| Crystal | Space group | Case | Functional | Remark | Theoretical band-gap energy [eV] | measured |
|---|---|---|---|---|---|---|
| Si6CSn3Ge2 | C2, #5 | - | MS2 | doubtful: so small a gap may close between the k-points | 0.03 | - |
| Cr2N | P63/mmc, #194 | - | HSE06 hybrid DFT | - | 0.00 | Cr2N (P-31m): band gap 0 eV (metallic, no gap) |
| HfZr2Se3Te3 | P3m1 | at 1.5 GPa | rev-vdW-DF2 | - | 0.00 | - |
| V3ZrS5Te3 | P3m1 | on the lattice of Hf3ZrS5Te3 | HSE12s | - | 0.00 | - |
| Ag3Pt | Pm-3m, #221 | +2% uniaxial strain along [001] | WC | - | 0.00 | - |
| Pt7PdGe2 | Cm, #8 | - | DFT (PBEsol) | - | 0.00 | - |
| Rh3NiRu4P4 | P-43m, #215 | - | HSE06 hybrid DFT | - | 0.00 | - |
| PtCuCaSi2 | I-4m2, #119 | +1.2% biaxial strain in the (001) plane | HSEsol | - | 0.00 | - |
| LuLiSTe | R-3m | - | DFT-LDA | - | 1.68 | - |
| AuKS | Cmcm, #63 | - | HSE06 hybrid DFT | - | 2.97 | - |
| Sc5In3N8 | Immm | - | HSE06 hybrid DFT | - | 1.71 | - |
| VNbN2 | Imm2, #44 | +2.4% uniaxial strain along [001] | PBEsol+DMFT | - | 0.00 | - |
| NaSrBa2 | F-43m, #216 | on the lattice of Ba2SrCa | HISS+SOC | - | 0.00 | - |
| gamma-InSe | R3m, #160 | -1.6% uniaxial strain along [11-20] | r2SCANh | - | 1.36 | unstrained InSe (γ, R3m): band gap 1.29 eV |
| TaLi3Se3S | Cm, #8 | - | HSE06 hybrid DFT | - | 3.14 | - |
| TlKCs2F4 | Cm, #8 | - | DFT (PBEsol) | - | 3.92 | - |
| Pb2O3 | P21/c, #14 | - | r2SCAN50 | - | 4.44 | - |
| CaB2HfO6 | R-3c, #167 | - | HSE06 hybrid DFT | - | 7.01 | - |
| CS14 | R-3m, #166 | at 3 GPa | HSE06+D3 | - | 3.38 | - |
| ZnScPO | R-3m, #166 | - | Hartree-Fock+SOC | - | 7.10 | - |
| GeP | R-3m, #166 | - | rev-vdW-DF2 | - | 0.00 | GeP (C2/m): band gap 0.9 eV |
| Ba2Sb2Se5 | P21/c | - | r2SCAN meta-GGA | - | 1.44 | - |
| PbHf4GeAs6 | I-42m, #121 | - | vdW-DF3-opt1 | - | 0.00 | - |
| Nb2B | R-3m, #166 | - | DFT-LDA | - | 0.00 | - |
| Si7C | P-4m2, #115 | -1.6% biaxial strain in the (110) plane | GFN1-xTB (tight binding) | - | 0.00 | - |
| CrGeS2 | R-3m, #166 | on the lattice of CrSnS2 | DFT (PBEsol) | - | 0.00 | - |
| AlZr2Mg | I4/mmm, #139 | - | DFT (PBEsol) | - | 0.00 | - |
| BaAuPb3 | I4mm | - | MS0 | - | 0.00 | - |
| PbRhTiLi | F-43m, #216 | +0.5% uniaxial strain along [001] | DFT (PBEsol) | - | 1.04 | - |
| MgCN2 | R-3m, #166 | - | MVS | - | 4.59 | - |
| Pb3SSe2 | C2/m | - | HISS+SOC | - | 0.37 | - |
| ordered Sc0.25Ga0.25Al0.5N | Pm, #6 | -1.5% biaxial strain in the (100) plane | mBJ | - | 4.38 | - |